Calculated properties

## indium gallium nitride (In4GaN5) (I-4), biaxially strained by +1.2% in the (001) plane
HSE12 results
calculated E_g^dir: 1.155 eV
strain energy per atom: 2.190 meV/atom
average in-plane normal stress (+ tensile, − compressive): 2.000 GPa
lab value: Ga0.2In0.8N (alloy, P63mc): band gap 0.98 eV (film, 10 K, photoluminescence)

## chalcostibite CuSbS2, uniaxially strained by -3.6% along [010], zero transverse strain
DFT-HSE06 results
calculated E_g^dir: 2.044 eV
strain energy per atom: 9.531 meV/atom
uniaxial stress σ (positive in tension): -4.086 GPa
lab value: unstrained CuSbS2 (Pnma): smallest direct gap 1.6 eV (300 K, optical absorption)

## magnesium lead zinc telluride (MgPb2ZnTe4) (Pmm2)
DFT-r2SCAN results
calculated E_g^dir: 1.027 eV

## rubidium copper tungsten oxide (RbCuWO4) (I-4), biaxially strained by -3% in the (001) plane
DD-r2SCANH results
calculated E_g^dir: 4.722 eV

## sodium magnesium zinc fluoride (Na2MgZnF6) (R3)
DFT-HSE06 results
calculated E_g^dir: 7.361 eV

## sodium oxide (NaO) (P63/mmc)
DFT-PBEsol results
calculated E_g^dir: 1.767 eV

## fcc Rn
rVV10 results
calculated E_g^dir: 4.312 eV

## CdPbMg2O4 (Pmm2)
DFT-HSE06 results
calculated E_g^dir: 2.852 eV

## Pb6S2SeTe3 (Pmmm), +1.5% biaxial strain in the (001) plane, other dimensions held
DFT-HSE06 results
calculated E_g^dir: 0.512 eV
strain energy per atom: 4.685 meV/atom
average in-plane normal stress (+ tensile, − compressive): 1.546 GPa

## Mg4SSe2Te (I-42m)
optB88-vdW results
calculated E_g^dir: 2.478 eV

## HfOSe (P4/nmm), biaxially strained by -0.75% in the (110) plane
DFT-HSE06 results
calculated E_g^dir: 1.566 eV
strain energy per atom: 1.677 meV/atom
average in-plane normal stress (+ tensile, − compressive): -2.380 GPa

## BrI (Cmcm), biaxially strained by -2% in the (001) plane
rev-vdW-DF2 results
remark: doubtful: it relaxed to a cell whose proportions differ from the given one's by over 8%
calculated E_g^dir: 1.208 eV

## Pb3S2Te (Immm)
B3PW91 results
calculated E_g^dir: 1.098 eV

## RbAuTeSe2 (C2/c)
HSE12 results
calculated E_g^dir: 2.374 eV

## stannite Cu2HgGeS4, +1% strain applied along the [100] axis
DFT-r2SCAN results
calculated E_g^dir: 0.281 eV
lab value: unstrained Cu2HgGeS4 (high-temperature orthorhombic, Pmn21): band gap 1.6 eV

## zirconium tungsten oxide (ZrW2O8) (P-3m1)
HSE06+D3 results
calculated E_g^dir: 5.113 eV
harmonic average of the effective mass of holes over crystal directions: 3.852 m_e
lab value: ZrW2O8 (P213): optical gap 4.0 eV (at an unstated temperature)

## C5H5N3O (P-1)
revPBE0 results
calculated E_g^dir: 4.690 eV

## AlN (Fmm2)
DD-r2SCANH results
calculated E_g^dir: 3.943 eV
lab value: AlN (F-43m): smallest direct gap 5.93 eV (film, spectroscopic ellipsometry)

## cubic Hf3N4 (I-43d)
MGGAC results
calculated E_g^dir: 1.581 eV
lab value: band gap 1.8 eV (at an unstated temperature, by x-ray absorption and emission)

## C24H56BiI9N4 (P-1), +1.5% strain applied along the [010] axis
HLE16 results
calculated E_g^dir: 2.027 eV
lab value: unstrained C24H56BiI9N4 (P-1): optical gap 1.58 eV (absorption onset)

## In2Al6Sb5As3 (P3m1), biaxially strained by -1% in the (0001) plane
DFT-HSE06 results
calculated E_g^dir: 0.387 eV
median energy of optical transitions: 4.356 eV

## Cs2UO2Cl4 (C2/m), +4.5% biaxial strain in (010), no Poisson relaxation
DFT-r2SCAN results
calculated E_g^dir: 2.632 eV

## Li2Ba2SbBi (P-6m2), [0001], [11-20] shear strain component = +1.5%
DFT (LDA) results
calculated E_g^dir: 0.826 eV

## corundum-type In2O3 (R-3c), -4.5% strain applied along the [1-100] axis
DFT-HSE06 results
calculated E_g^dir: 2.715 eV
strain energy per atom: 17.33 meV/atom
uniaxial stress σ (positive in tension): -9.431 GPa
lab value: unstrained In2O3 (bixbyite, Ia-3): optical gap 3.71 eV